Calculated properties

Q: What does DFT-r2SCAN give for Ca2AgTaO6 (No. 11)?
A: The density is 5.99 g/cm³, the E_hull (compound itself excluded from the hull) is 62 meV per atom and the cohesive energy is 5.68 eV atom⁻¹.

Task: estimate the DFT-HSE06 result for ordered Mg0.75Cd0.25Po (No. 215).
Answer: theoretical smallest direct band-gap energy E_g,dir 1.42 eV

Task: estimate the r2SCAN+U result for GaCrF6 (No. 74).
Answer: density 3.02 g/cm³ and E_hull (compound itself excluded from the hull) 18 meV per atom

Q: What does r2SCAN+U give for Fe3RhO6 (No. 146)?
A: The modulus of rigidity is 84 GPa and the Young's modulus is 224 GPa.

Q: What does Boltzmann equation in PET-MAD, on a structure that the potential relaxed and DFT didn't give for Ca3HgO4 (No. 164) (temperature: 300)?
A: The average κ_L at 300 K (MLIP, BTE) is 2.79 W/m-K, the Tr(κ_L)/3 of the isotope-pure crystal at 300 K from the phonon Boltzmann equation with an ML interatomic potential is 2.89 W/m-K, the mean frequency-normalised phonon linewidth at 300 K from MLIP-based Boltzmann transport is 3.79 %, the Γ_4ph/Γ_total of heat-carrying modes (300 K, BTE, ML potential) is 9.2 % and the thermal-conductivity-weighted median phonon mean free path at 300 K from the BTE with a machine-learning interatomic potential is 4.3 nm.

Q: What does TASK give for LiZnGeTaN4 (No. 82)?
A: The excess of the minimum direct energy gap over E_g (DFT, TASK functional) is 0.07 eV.

Task: estimate the DFT-r2SCAN result for Bi8TiF6 (P1).
Answer: modulus of rigidity 5 GPa and Young's modulus 13 GPa

Q: What does DFT-HSE06 give for Si3B4O12 (No. 1)?
A: The theoretical bandgap is 8.0 eV.

Task: estimate the DFT-HSE06 result for MoB2O6 (No. 5) (remark: without LO-TO splitting).
Answer: highest Γ-point phonon frequency 1471 cm⁻¹

Q: What does DFT-r2SCAN give for Re6CN (P-6m2)?
A: The formation enthalpy is 0.1 eV atom⁻¹.

Q: What does DFT-r2SCAN give for TlSrAl3O6 (No. 215)?
A: The bulk modulus K is 42 GPa.

Q: What does DFT-r2SCAN give for HfTaC2 (No. 141)?
A: The modulus of rigidity is 220 GPa and the Young's modulus is 528 GPa.
Experimentally, HfTaC2 (alloy, Fm-3m) has a Young's modulus of 549 GPa (95.7% dense).

Task: estimate the DFT-HSE06 result for Li2Nb4O11 (No. 161).
Answer: theoretical bandgap 4.8 eV

Task: estimate the Boltzmann equation in r2SCAN+rVV10 result for CdGe6Te7 (R3) (temperature: 300).
Answer: κ_l,avg (300 K, phonon BTE, r2SCAN) 0.92 W/m-K, κ_lat along the lowest-conductivity axis (T = 300 K, BTE, r²SCAN) 0.67 W/m-K, κ_L,max/κ_L,min at 300 K (r2SCAN, BTE) 1.54 and mean relative phonon linewidth at 300 K (BTE, r2SCAN) 2.90 %

Q: What does DFT-HSE06 give for CsInTe2 (No. 122)?
A: The theoretical bandgap is 1.8 eV.
In the lab, CsInTe2 (I4/mcm) shows a band gap of 2.16 eV.

Q: What does DFT-r2SCAN give for primitive tetragonal HoRh4B4?
A: The density is 9.89 g/cm³, the E_hull (compound itself excluded from the hull) is 17 meV per atom and the electronic density of states at the Fermi level N(E_F) is 0.47 per eV per atom.